DFT results

With PBE+U, we obtain for Na5Ni9O16 in P2/m an energy of formation of -1.2 eV per atom. Calculations on Zr3Pb2CaO9 in P4mm, #99 ((001) biaxial strain, ε = -1.5%) with PET-MAD-S 1.6 (machine-learned potential) yield a volume of 14 Å³ per atom. Calculations on ordered Ga0.25In0.75P0.25Sb0.5As0.25 in Pm, #6 with DFT (PBEsol) yield an energy of formation of -0.1 eV per atom. Calculations on AlLaTe3 in P3m1, #156 with DFT (LDA) yield a mean electron mass of 0.17 electron masses. Calculations on CuAgCl2 in P3m1, #156 (biaxially strained by +2.4% in the (0001) plane, cell otherwise fixed) with GFN1-xTB (tight binding) yield a calculated band gap of 1.7 eV. With MACE-MPA-0 (machine-learned potential), we obtain for Al3BP2As2 in Pmm2, #25 a lowest optical phonon at the zone centre (negative if imaginary) of 87.84 cm⁻¹. Calculations on LuNi2 Laves phase in Fd-3m (+1.6% uniaxial strain along [001], other dimensions held) with DFT (PBE) yield a mean distance to the nearest neighbour of 2.650 Å, a shortest distance from Lu to its first shell of neighbours of 2.941 Å and a longest distance from Lu to its first shell of neighbours of 3.084 Å. With PBE+D3(BJ), we obtain for WSSe in P-3m1, #164 ((0001) biaxial strain, ε = -1.5%) a lowest optical phonon at the zone centre (negative if imaginary) of 28.89 cm⁻¹, a mean electronic relative permittivity of 12.36 and a long-wavelength refractive index (mean over directions) of 3.516. Calculations on an ultrathin sheet of SnSe (+1% in-plane biaxial strain) with GLLB-SC (remark: doubtful) yield a hole mass (harmonic mean over directions) of 0.126 m_e. With HSE06@PBE, we obtain for ordered Ga0.5Al0.5Sb in P3m1, #156 a calculated smallest direct gap of 0.837 eV. Experimentally, unstrained SiO2 (hexagonal, P3121) has a band gap of 8.9 eV (direct). With DFT (LDA), we obtain for SiO2 in P3121, #152 ((0001) biaxial strain, ε = +1.2%) a calculated band gap of 5.7 eV. With DFT (PBE), we obtain for Fe2Pt in C2/m, #12 a density of 12.66 g/cm³, a mean distance to the nearest neighbour of 2.559 Å, a lattice constant a of 11.43 Å, a lattice constant b of 2.700 Å, a lattice constant c of 5.348 Å and a β of the conventional cell of 102.8 °. With SCAN, we obtain for beta-Ge3N4 a calculated smallest direct gap of 2.812 eV. Calculations on an ultrathin sheet of SnVSe4 with DFT (PBEsol) yield a density of states within about 0.2 eV of the Fermi level of 0.465 states/eV per atom, a spin polarisation near the Fermi level of 45.95 % and a largest spin moment on one atom of 0.822 μB. Calculations on Co2HfSc in Fm-3m, #225 with DFT (PBE) yield a density of states within about 0.4 eV of the Fermi level of 0.534 states/eV per atom, a spin polarisation near the Fermi level of 25.68 % and a largest spin moment on one atom of 0.837 μB. With PBE+U, we obtain for Fe7LaO12 in Im-3, #204 a lattice constant a of 7.578 Å. With HSE06@PBE, we obtain for cubic double perovskite WMgBa2O6 a calculated band gap of 4.7 eV. Calculations on MoVC in P3m1, #156 ((11-20) biaxial strain, ε = -0.5%) with DFT (PBE) yield a strain normal to the (11-20) plane of 0.265 %. Calculations on B2 ZnAu with PBE+D4 yield a density of states within about 0.2 eV of the Fermi level of 0.235 states/eV per atom and a mean Fermi velocity of 15.18 10⁵ m/s. With DFT (PBE), we obtain for GaAl2YN4 in Cmmm, #65 (biaxially strained by +4.5% in the (010) plane, cell otherwise fixed) a mean electron mass of 0.15 electron masses. Calculations on SnZrPb2O6 in P4/mmm, #123 with DFT (r2SCAN) yield a mean electron mass of 0.30 electron masses. With DFT (PBEsol), we obtain for rutile MoO2 in P42/mnm a net moment of 0.6 μB per atom. With PET-MAD-S 1.6+D3(BJ) (machine-learned potential), we obtain for ordered TlGaSe1.5Te0.5 in P3m1, #156 (uniaxial [11-20] strain of +2.4%) a volume of 29 Å³ per atom. Experiment gives GaAlO3 (alloy, R-3c) a band gap of 6.45 eV (film, XPS energy-loss onset). Calculations on β-GaAlO3 in C2/m (+1.2% biaxial strain in the (010) plane) with DFT (PBE) yield a calculated smallest direct gap of 2.912 eV.